{"compound": "GaP", "system": "under 4 GPa", "experiment": "GaP (zincblende, F-43m) at ambient pressure: static permittivity = 11 (300 K)", "method": "GGA-PBE", "static k value": 12.3}
{"compound": "Al4P3As", "space_group": "Amm2", "method": "GGA-PBE", "static k value": 10.7}
{"compound": "scheelite SrWO4", "space_group": "I4_1/a, no. 88", "system": "uniaxial strain ε = +3.6% along [001]", "experiment": "unstrained SrWO4 (I41/a): static permittivity = 8.6 (powder, microwave permittivity measurement)", "method": "GGA-PBEsol", "static k value": 9.4}
{"compound": "CsCl-type KBr", "system": "under 8 GPa", "experiment": "KBr (B1, Fm-3m) at ambient pressure: static permittivity = 4.9 (100 Hz to 10 GHz)", "method": "GGA-PBEsol", "static k value": 5.4}
{"compound": "MgZn2S2Se", "space_group": "Imm2, no. 44", "method": "GGA-PBEsol", "static k value": 8.6}
{"compound": "CsMgF3", "space_group": "Pm-3m", "system": "+2.4% biaxial strain in the (001) plane, other dimensions held", "method": "GGA-PBEsol", "static k value": 9.0}
{"compound": "TiO2", "space_group": "P3_121, no. 152", "system": "lattice parameters set to SnO2 values", "experiment": "unstrained TiO2 (rutile, P42/mnm): static permittivity = 96 (293 K, at 3 GHz)", "method": "GGA-PBE", "static k value": 8.5}
{"compound": "Cs2SiF6", "space_group": "Fm-3m", "system": "-1% uniaxial strain along [111]", "method": "r2SCAN+D3(BJ)", "static k value": 4.6}
{"compound": "NaSbF6", "space_group": "Fm-3m, no. 225", "method": "GGA-PBEsol", "static k value": 3.4}
{"compound": "CuAu-ordered Ga2AsP", "system": "lattice parameters set to Al2AsP values", "method": "GGA-PBE", "remark": "doubtful", "static k value": 15.0}
{"compound": "AlBN2", "space_group": "P3m1", "method": "GGA-PBEsol", "static k value": 9.9}
{"compound": "LiF", "system": "uniaxial strain ε = -1% along [001]", "experiment": "unstrained LiF (Fm-3m): static permittivity = 9.27 (298 K, static field)", "method": "GGA-PBE", "static k value": 10.2}
{"compound": "MgO", "experiment": "static permittivity = 9.83 (low frequency)", "method": "PBEsol+D3(BJ)", "static k value": 9.6}
{"compound": "orthorhombic CaCl2", "space_group": "Pnnm", "experiment": "static permittivity = 10.5 (deformed rutile)", "method": "PW91", "static k value": 7.2}
{"compound": "BeCdZnS3", "space_group": "P3m1, no. 156", "method": "GGA-PBE", "static k value": 9.6}
{"compound": "willemite-II Si3N4", "system": "-1.5% (001) biaxial strain", "experiment": "unstrained Si3N4 (amorphous): static permittivity = 7.5 (298 K)", "method": "GGA-PBEsol", "static k value": 9.6}